Simulation summary

cubic boron monophosphide, uniaxial strain ∥ [001]: -2.4% / DFT-PBEsol / lowest optical phonon at the zone centre (negative if imaginary): 821.2 cm⁻¹ / mean lattice thermal conductivity at 300 K: 532.8 W/(m K) / lattice thermal conductivity across the c axis at 300 K: 535.0 W/(m K) / lattice thermal conductivity along the c axis at 300 K: 528.4 W/(m K) / mean lattice thermal conductivity at 300 K with a single isotope of each element: 600.4 W/(m K); vs experiment: unstrained BP (F-43m): thermal conductivity = 490 W/(m K) (295 K, time-domain thermoreflectance), thermal conductivity = 350 W/(m K) (300 K); unstrained BP (zincblende, F-43m): thermal conductivity = 4.6 W/(cm K)
Cs₂SiCl₅Br [I4mm, no. 107] / DFT-PBEsol / static permittivity: 5.8
CuNiSn [P4/nmm] / DFT-r2SCAN / resistivity from phonons at 300 K (in the basal plane): 9.691 μΩ cm / resistivity from phonons at 300 K (along c): 7.645 μΩ cm / electron-phonon coupling constant λ: 0.294 / electrons' mean free path at 300 K: 10.38 nm
MgNiO₂ [I4₁/amd, no. 141], under biaxial strain of +1% in the (001) plane / rigid-ion Morse (force field) (remark: not the ground state) / volume: 9.5 Å³/atom